Mg2ZrCu in P4/mmm by DFT-PBEsol → unit-cell edge length a 3.002 Å, lattice parameter c 8.115 Å, theoretical density 4.619 g/cm³, avg. NN distance r_NN 2.777 Å
HfSe3 in P21/m, -0.75% uniaxial strain along [010] by r2SCAN+D3(BJ) → unit-cell edge length a 5.404 Å, unit cell dimension b 3.696 Å, lattice parameter c 9.480 Å, theoretical density 7.350 g/cm³, avg. NN distance r_NN 2.529 Å, shortest bond length from Hf to its first coordination sphere 2.702 Å; vs experiment: HfSe3 (P21/m): a = 5.379 Å (295 K, powder X-ray diffraction, on the paper's own axes)
Sc2CuAgSn2S6 in Cm, +2% [100] uniaxial strain by DFT-r2SCAN → unit-cell edge length a 13.79 Å, unit cell dimension b 3.772 Å, lattice parameter c 10.14 Å, theoretical density 4.356 g/cm³, avg. NN distance r_NN 2.438 Å, shortest bond length from Cu to its first coordination sphere 2.269 Å
HfZr4 in Immm by DFT-r2SCAN → unit-cell edge length a 3.134 Å, unit cell dimension b 5.076 Å, lattice parameter c 14.40 Å, theoretical density 7.876 g/cm³, avg. NN distance r_NN 2.957 Å, shortest bond length from Zr to its first coordination sphere 2.889 Å
MgCd3S3Se in P3m1, at a pressure of 4 GPa by DFT-HSE06 → unit-cell edge length a 4.091 Å, lattice parameter c 13.31 Å, theoretical density 4.621 g/cm³, avg. NN distance r_NN 2.488 Å, shortest bond length from Mg to its first coordination sphere 2.445 Å, largest Mg–ligand distance in the first coordination shell 2.526 Å
alpha-AuO2F6, at a pressure of 1 GPa by r2SCAN+D3(BJ) → unit-cell edge length a 4.888 Å, unit cell dimension b 4.954 Å, lattice parameter c 5.008 Å, theoretical density 5.072 g/cm³, avg. NN distance r_NN 1.735 Å; vs experiment: AuO2F6 (P-1): a = 4.933, b = 4.973, c = 5.006 Å (diffraction, on the paper's own axes)
Ag2In2GeO6 in C2/m by DFT-HSE06 → unit-cell edge length a 5.433 Å, unit cell dimension b 9.480 Å, lattice parameter c 6.344 Å, theoretical density 6.315 g/cm³, avg. NN distance r_NN 1.992 Å, conventional unit-cell parameter β 98.76 degrees
Ru3P2 in P-3m1 by DFT-r2SCAN → unit-cell edge length a 3.791 Å, lattice parameter c 5.527 Å, theoretical density 8.815 g/cm³, avg. NN distance r_NN 2.319 Å